crystal  symmetry  case  method  remark  result  lab value
TlHBr2  -  (100) film, about 7 Å thick (on the ordered crystal's own axes), with Cl for the outermost Br  LDA  -  valence band maximum below the vacuum level 6.4 eV  -
Nb<sub>3</sub>Ni<sub>5</sub>Sb<sub>5</sub>  C2  -  PBEsol  -  directional harmonic mean hole mass ⟨1/m<sub>h</sub>*⟩⁻¹ 0.913 m0; G<sub>H</sub> 62.12 GPa; polycrystalline Young's modulus (Hill) 160.3 GPa; polycrystalline Poisson's ratio ν (Hill average) 0.290; longitudinal sound speed in the polycrystalline material 5.172 km/s  -
FePt2Au  -  (11-20) film, about 8 Å thick, with Li for the outermost Au  r2SCAN  -  work function φ 4.4 eV  -
TiVCrMn  P4mm  -  PBEsol  -  formation energy from the elements -0.2 eV per atom  -
CdZn<sub>5</sub>S<sub>6</sub>  R3  neutral interstitial sulfur, 24-atom supercell, elemental reference states  r²SCAN+rVV10  -  formation energy E<sub>f</sub> 1.6 eV  -
RuSnSe (100)  P2<sub>1</sub>/c  11.8 Å thick film  PBEsol  -  specific surface energy 0.9 J/m2  -
InAlAs<sub>2</sub>  Amm2  -  N12  -  density of states N(E) averaged over approximately E<sub>F</sub> ± 0.4 eV 0.338 states/eV per atom  -
LaRh2Zn5  Immm  Ga substituting for Zn (9-fold site), 1 in 20  WC  doubtful: it includes the strain energy of another functional's geometry  energy of substitution -0.5 eV  -
Zr<sub>5</sub>S<sub>8</sub>  R-3m  chlorine replacing sulfur (4-fold site), sublattice concentration 1/32  HISS  doubtful: the cells may differ in a second way, such as a distortion that only some of them made, so their differences needn't come from the stated change  density of states N(E) averaged over approximately E<sub>F</sub> ± 0.4 eV 0.146 states/eV per atom  -
NiAu<sub>3</sub> (110)  P4/mmm  10.2 Å thick film  PBEsol  -  work function φ 5.3 eV  -
MgPd<sub>4</sub>Zn<sub>3</sub>  P4/mmm  neutral vacancy on the magnesium sublattice, 32-atom supercell, elemental reference states  vdW-DF2  doubtful: it includes the strain energy of another functional's geometry  formation energy E<sub>f</sub> 0.9 eV  -
CaPd<sub>2</sub>NiGa<sub>4</sub>  R-3m  -  r2SCAN  -  lowest zone-center optical phonon frequency (negative if imaginary) 60.29 cm-1  -
CdSnAsSb  Cc  (010) surface, 17.9 Å film  HLE16  -  EA 5.4 eV  -
Ta<sub>7</sub>Mo  Cmmm  -  PET-MAD-S 1.6 (machine-learned potential)  -  formation energy from the elements -0.1 eV per atom  -
Zr<sub>3</sub>GeO<sub>8</sub>  I-42m  strontium replacing zirconium (8-fold site), sublattice concentration 1/6  PET-OMat-S (machine-learned potential)  -  energy of substitution 6.6 eV  -
Cu<sub>3</sub>BiO<sub>4</sub>  Pm-3n  neutral vacancy on the bismuth sublattice, 32-atom supercell, elemental reference states  GAM  doubtful: it includes the strain energy of another functional's geometry  formation energy E<sub>f</sub> 1.7 eV  -
CaAg<sub>2</sub>Ge<sub>2</sub>  I4/mmm  neutral vacancy on the silver sublattice, 25-atom supercell, elemental reference states  rSCAN  doubtful: it includes the strain energy of another functional's geometry  formation energy E<sub>f</sub> 0.8 eV  -
Ta<sub>2</sub>Mo (100)  C2/m  16.0 Å thick film  PBEsol  -  density of states N(E) averaged over approximately E<sub>F</sub> ± 0.2 eV 1.027 states/eV per atom  -
Ni<sub>5</sub>AsTe<sub>2</sub>  I4/mmm  -  r²SCAN+D3(BJ)  -  lattice parameter a 3.710 Å; c-axis length 18.53 Å; mass density 8.119 g/cm³; average nearest-neighbor distance 2.461 Å; average interlayer spacing 9.267 Å  -
AuCu3-type uranium trialuminide  -  -  LDA (VWN)  not the ground state  theoretical bandgap energy 0.0 eV  band gap = 0 eV (a metal, no gap)
Ba<sub>2</sub>GeBi<sub>2</sub> (010)  C2/m  9.2 Å thick film  PBEsol  -  specific surface energy 0.5 J/m2  -
SrCaNiZn  R3m  -  PBEsol  -  density of states N(E) averaged over approximately E<sub>F</sub> ± 0.2 eV 0.647 states/eV per atom; G<sub>H</sub> 10.95 GPa; polycrystalline Young's modulus (Hill) 28.98 GPa; elastic stiffness coefficient c<sub>11</sub> 59.72 GPa; elastic stiffness coefficient c<sub>12</sub> 31.89 GPa; elastic stiffness coefficient c<sub>13</sub> 13.35 GPa  -
NbAu2  P6/mmm  (10-10) surface, 16.0 Å film  PBEsol  -  work function φ 5.4 eV  -
YbPt<sub>3</sub> (111)  Pm-3m  9.3 Å thick film  HSE06  doubtful: it includes the strain energy of another functional's geometry  specific surface energy 1.3 J/m2  -
Si<sub>13</sub>C  Imm2  -  HISS  -  theoretical maximum bandgap in the neighbourhood of the Fermi energy 0.735 eV; theoretical occupied-unoccupied gap 0.735 eV  -
OsO<sub>2</sub>BrCl  Fmm2  -  rev-vdW-DF2  doubtful: it relaxed to a cell whose proportions differ from the given one's by over 8%  density of states N(E) averaged over approximately E<sub>F</sub> ± 0.4 eV 0.680 states/eV per atom; mixing energy relative to OsO<sub>2</sub>Cl<sub>2</sub> and OsO<sub>2</sub>Br<sub>2</sub> in the I4/mmm structure 0.060 meV/atom  -
BaAu<sub>2</sub>GaSi  Cmme  nickel replacing gold (4-fold site), sublattice concentration 1/12  r²SCAN+rVV10  -  density of states N(E) averaged over approximately E<sub>F</sub> ± 0.4 eV 0.483 states/eV per atom  -
scheelite-type zirconium germanate  -  manganese replacing germanium, x_Mn = 25%  HSE06  -  theoretical maximum bandgap in the neighbourhood of the Fermi energy 3.152 eV; theoretical occupied-unoccupied gap 3.152 eV; cell spin magnetic moment 3 μ_B; maximum local spin moment 2.650 μ_B  -
CsRbTlBi (010)  Imm2  15.7 Å thick film  PBEsol  -  work function φ 2.2 eV  -
Zr8CN2  C2/m  (001) surface, 9.7 Å film  PBEsol  -  density of states N(E) averaged over approximately E<sub>F</sub> ± 0.2 eV 1.125 states/eV per atom  -
α-cadmium diphosphide  -  indium replacing phosphorus (site 1 of 2), sublattice concentration 1/32  PBEsol  -  theoretical maximum bandgap in the neighbourhood of the Fermi energy 0.454 eV; theoretical occupied-unoccupied gap 0.454 eV  undoped CdP2 (P43212): band gap = 2.06 eV (single crystal, 300 K)
Hf3Zr9Mo3C13F2  P1  far pair  HSE06  -  density of states N(E) averaged over approximately E<sub>F</sub> ± 0.4 eV 0.198 states/eV per atom  -